Computed values

Calculations on NiFe$_{2}$TaO$_{6}$ (P1, #1) with r2SCAN+U yield an average volume per atom of 11 Å3/atom. Calculations on CrFeGe (I4/mmm) with r2SCAN meta-GGA yield an average volume per atom of 14 Å3/atom. Calculations on MgCo$_{2}$Be$_{8}$Si (I$\bar{4}$2d, #122) with r2SCAN meta-GGA yield an average volume per atom of 9 Å3/atom. With r2SCAN meta-GGA, we obtain for CuZn$_{2}$O$_{3}$ (P$\bar{4}$m2, #115) an average volume per atom of 11 Å3/atom. With r2SCAN meta-GGA, we obtain for BaMnTaN$_{3}$ (P2$_{1}$/c, #14) an average volume per atom of 16 Å3/atom. Calculations on SrYGaTe$_{4}$ (P4$_{1}$22, #91) with r2SCAN meta-GGA yield an average volume per atom of 35 Å3/atom. With r2SCAN meta-GGA, we obtain for ZrTi$_{2}$C (P3m1, #156) an average volume per atom of 16 Å3/atom. Calculations on Ba$_{3}$Mn$_{2}$O$_{8}$ (R$\bar{3}$m, #166) with r2SCAN+U yield an average volume per atom of 16 Å3/atom. Measurements on it find a volume of 15.53 Å³/atom (295 K, diffraction). With r2SCAN meta-GGA, we obtain for Cu2Zn2O3 (P2) an average volume per atom of 12 Å3/atom. With r2SCAN meta-GGA, we obtain for BaAl$_{2}$O$_{3}$(TeO$_{3}$) (P$\bar{1}$, #2) an average volume per atom of 15 Å3/atom. Calculations on Mn$_{2}$O(PO$_{4}$) (C2/c, #15) with r2SCAN+U yield an average volume per atom of 11 Å3/atom. Calculations on MoGeSiP$_{6}$ (P1, #1) with r2SCAN+rVV10 yield an average volume per atom of 17 Å3/atom. With r2SCAN meta-GGA, we obtain for MnPd$_{4}$H (P4/mmm, #123) an average volume per atom of 13 Å3/atom. With r2SCAN meta-GGA, we obtain for ScTiIr$_{2}$ (Fm$\bar{3}$m, #225) an average volume per atom of 16 Å3/atom. With r2SCAN+U, we obtain for K$_{2}$Co(SeO$_{4}$)$_{2}$·2H$_{2}$O (P$\bar{1}$, #2) an average volume per atom of 13 Å3/atom. In experiments on it, the volume is 12.52 Å³/atom (diffraction). Calculations on ZrTiVO$_{6}$ (P2$_{1}$/c, #14) with r2SCAN+U yield an average volume per atom of 10 Å3/atom. With r2SCAN+U, we obtain for CdMn$_{2}$UO$_{6}$ (P$\bar{1}$, #2) an average volume per atom of 14 Å3/atom. Calculations on Ge$_{2}$Te (Ama2, #40) with r2SCAN+rVV10 yield an average volume per atom of 26 Å3/atom. Calculations on Mg$_{3}$B$_{2}$N$_{4}$ (I$\bar{4}$, #82) with r2SCAN meta-GGA yield an average volume per atom of 13 Å3/atom. With r2SCAN meta-GGA, we obtain for Mn$_{9}$Pd$_{9}$C$_{2}$ (P4$_{2}$/m, #84) an average volume per atom of 14 Å3/atom. With r2SCAN meta-GGA, we obtain for LaNiB (P4/nmm, #129) an average volume per atom of 18 Å3/atom. With r2SCAN meta-GGA, we obtain for Ba$_{3}$Mo$_{2}$As$_{4}$ (Pm, #6) an average volume per atom of 30 Å3/atom. Calculations on Mg$_{2}$Ti$_{2}$Se$_{5}$ (C2/m, #12) with r2SCAN+rVV10 yield an average volume per atom of 21 Å3/atom. With r2SCAN meta-GGA, we obtain for ZrPtPb (F$\bar{4}$3m, #216) an average volume per atom of 23 Å3/atom.